First-principles data

CuGaSe2 [I4_1/amd] was studied in PBEsol (remark: doubtful: it includes the strain energy of another functional's geometry), where its E − E(I-42d) equals 187.5 meV/atom.
Within EAM (force field), Fe6PtNi [P-6m2] is found to have a cell volume per atom of 11.6 Å³ per atom.
Within PBE, SrNi4Sn2 [I4/mcm] is found to have a net spin moment of 0.00 Bohr magnetons per atom.
Pb2SnTiO6 [P4/mmm] was studied in MACE-MPA-0 (machine-learned potential) (remark: without LO-TO splitting), where its highest Γ-point phonon frequency equals 704 cm^-1.
Within GW (G₀W₀@PBE), ordered WSe0.5Te1.5 [P3m1] is found to have a calculated bandgap of 1.05 eV.
In2Ga2AlSb5 [Imm2] (+3% biaxial strain in the (001) plane) was studied in PBE+D3(BJ) (remark: doubtful), where its energy relative to the unstrained structure equals 11.40 meV/atom.
Within PET-OMAD-S (machine-learned potential), TiNbAlC [P-6m2] is found to have a bulk elastic modulus of 146 GPa. In the lab, TiNbAlC (alloy, P63/mmc) shows a bulk modulus of 183 GPa (synchrotron XRD in diamond anvil cell).
T′-La2PdO4 was studied in optB86b-vdW (remark: doubtful), where its density of states within about 0.2 eV of the Fermi energy equals 0.331 states/eV per atom.
Within r²SCAN, WHfS2Te2 [P-6m2] (ε_biax = -3% in the (0001) plane) is found to have a density of states within about 0.2 eV of the Fermi energy of 0.359 states/eV per atom.
NaMgHBr2 [P2/m] was studied in PBEsol, where its m_e* equals 0.36 m₀.
W6Ag [Fmmm] (+1.6% biaxial strain in the (100) plane) was studied in GFN1-xTB (tight binding), where its cell volume per atom equals 17.7 Å³ per atom.
Within PBEsol, PdNiSi2 [Pmn2_1] (in the PdNiGe2 lattice) is found to have a density of states within about 0.2 eV of the Fermi energy of 0.278 states/eV per atom.